Computed values

We ran SevenNet-0 (machine-learned potential) on PdCo$_3$Si$_8$ [Cmmm] and found that its K$_0$ is 150 GPa.
We ran MACE-MPA-0 (machine-learned potential) on LaScAl$_2$O$_6$ [P$\bar{3}$m1] and found that its K$_0$ is 154 GPa.
When Ta$_3$SbO$_{10}$ [Pm] is calculated with PET-OMAD-S+D3(BJ) (machine-learned potential), the K$_0$ is 204 GPa.
When MnFe$_3$ [P2/m] is calculated with MACE-MPA-0 (machine-learned potential), the K$_0$ is 117 GPa.
We ran SevenNet-l3i5 (machine-learned potential) on GaAlNP [Pmc2$_1$] and found that its K$_0$ is 76 GPa.
We ran PBE on SrSnTi$_2$O$_6$ [Fm$\bar{3}$m] and found that its K$_0$ is 173 GPa.
When AgPtCu$_6$ [P$\bar{6}$m2] is calculated with MACE-MPA-0 (machine-learned potential), the K$_0$ is 137 GPa.
We ran PBEsol on alpha-tin and found that its K$_0$ is 42 GPa. When it is measured, the bulk modulus is 42.5 GPa (semiconducting form).
When SnPtS$_2$Se$_2$ [P2/m] is calculated with rev-vdW-DF2, the K$_0$ is 40 GPa.
When RuCu$_4$Al$_7$ [Pmmm] is calculated with MACE-MPA-0 (machine-learned potential), the K$_0$ is 106 GPa.
When ZrPtS$_2$Se$_2$ [P$\bar{3}$m1] is calculated with PBE+D3(BJ), the K$_0$ is 46 GPa.
When In$_3$Al$_3$P$_3$Sb$_2$As [P1] is calculated with PET-MAD-S 1.6 (machine-learned potential), the K$_0$ is 59 GPa.
When W [Im-3m] is calculated with WC, the K$_0$ is 322 GPa. When W (Im-3m) is measured, the bulk modulus is 311 GPa (bcc).
We ran PET-OMat-S (machine-learned potential) on VNb$_2$MoSi$_8$ [P4/mmm] and found that its K$_0$ is 170 GPa.
We ran r²SCAN on wurtzite beryllium telluride [P6$_3$mc] and found that its K$_0$ is 60 GPa. In experiments on BeTe (zinc blende (B3), F-43m), the bulk modulus is 66.8 GPa (powder, 300 K).
We ran MACE-MPA-0 (machine-learned potential) on Mo2CoAl [F-43m] and found that its K$_0$ is 227 GPa.